| crystal | symmetry | case | measured | theory | remark | result |
|---|---|---|---|---|---|---|
| holmium tantalum boride (HoTaB4) | P6/mmm | - | - | DFT (r2SCAN) | 4f moments left out | magnetic moment per atom 0.00 Bohr magnetons per atom |
| Ca2HoSbO6 | Pc | - | - | DFT (r2SCAN) | - | density ρ 5.94 g/cm³; energy relative to competing phases -17 meV atom⁻¹ |
| (AsI3)(PI3) | P3 | - | - | r2SCAN+rVV10 | - | density ρ 4.51 g/cm³; energy relative to competing phases 25 meV atom⁻¹; cohesive energy (E_coh) 2.02 eV/atom |
| lithium palladium iodide (Li2PdI6) | C2/m | - | - | DFT (r2SCAN) | - | high-frequency dielectric constant 7.02 |
| intermetallic Sr2Hg | Pnma | - | - | DFT (r2SCAN) | - | volume per atom 38.3 Å^3/atom |
| intermetallic ScMgCd2 | Fm-3m | - | - | DFT (r2SCAN) | - | E_f -0.28 eV/atom |
| CsBi2ClF6 | P-3m1 | - | - | r2SCAN+rVV10 | - | E_f -2.56 eV/atom |
| RbSbClF5 | Cmcm | - | - | DFT (PBEsol) | - | E_f -2.33 eV/atom |
| TiO(SO4) | Pnma | - | volume = 12.95 Å³/atom (298 K, diffraction) | DFT (r2SCAN) | - | volume per atom 12.2 Å^3/atom |
| NaAlSi3O8 | C2 | - | NaAlSi3O8 (albite, P-1): refractive index = 1.529 (average), size of the birefringence = 0.008 (single crystal, at 589 nm, maximum birefringence) | r2SCAN, of the electrons alone, at long wavelengths | - | real part of the refractive index 1.483; birefringence magnitude 0.013 |
| potassium lead tungsten oxide (K2PbW2O8) | R-3m | - | - | hybrid DFT (HSE06) | - | calculated E_g (direct) 5.22 eV; bandgap calculated with spin–orbit coupling (SOC) 4.53 eV |
| MgTeSe | P213 | - | - | r2SCAN+rVV10 | - | volume per atom 25.6 Å^3/atom |
| Mn3SeS2 | Immm | - | - | r2SCAN+rVV10 | - | electron band mass 1.60 m_e |
| MgGa2As2Se2S2 | P-3m1 | - | - | optB86b-vdW | - | volume per atom 23.4 Å^3/atom |
| NaPaPt4 | F-43m | - | - | DFT (r2SCAN) | - | density ρ 15.91 g/cm³; energy relative to competing phases 29 meV atom⁻¹; cohesive energy (E_coh) 5.84 eV/atom; density of states at the Fermi level 0.50 per eV per atom |
| lutetium aluminum oxide (LuAl3O6) | R3 | - | - | hybrid DFT (HSE06) | - | calculated bandgap 6.97 eV |
| SeI2Br | Imm2 | - | - | DFT (r2SCAN) | - | volume per atom 48.0 Å^3/atom |
| intermetallic Li4BaAl | R-3m | - | - | DFT (PBEsol) | - | volume per atom 25.1 Å^3/atom |
| titanium tin antimonide (TiSnSb) | Fddd | - | volume = 21.56 Å³/atom (diffraction) | DFT (r2SCAN) | - | volume per atom 21.8 Å^3/atom |
| HgBO2 | C2 | - | - | hybrid DFT (HSE06) | - | high-frequency dielectric constant 3.10; lowest optical phonon frequency at Γ 50 cm⁻¹; highest zone-centre phonon wavenumber with the longitudinal-optical (LO) correction 1500 cm⁻¹ |
| cesium palladium fluoride (Cs2PdF5) | P4/mmm | - | - | DFT (r2SCAN) | - | volume per atom 22.0 Å^3/atom |
| Na4O(O2) | P2/m | - | - | r2SCAN+rVV10 | - | volume per atom 14.4 Å^3/atom |
| TlIO3 | R3m | - | - | r2SCAN+rVV10 | - | volume per atom 17.8 Å^3/atom |
| palladium platinum sulfide (PdPtS2) | Pmmm | temperature: 300 | - | Boltzmann equation in PET-MAD, on a structure that the potential relaxed and DFT didn't | - | directionally averaged lattice contribution to the thermal conductivity at 300 K (MLFF + BTE) 44.27 W/(m·K); highest principal lattice thermal conductivity at 300 K from the Peierls–Boltzmann equation with a machine-learned force field 55.51 W/(m·K); lattice contribution to the thermal conductivity at 300 K, minimized over direction (Boltzmann equation, ML interatomic potential) 36.63 W/(m·K); κ_ph anisotropy ratio (max/min, 300 K, MLFF + BTE) 1.52; MLIP-BTE average κ_lat at 300 K with no isotope scattering 47.23 W/(m·K); mean ratio of phonon linewidth to phonon frequency at 300 K from the Boltzmann equation with MLIP force constants 0.3 % |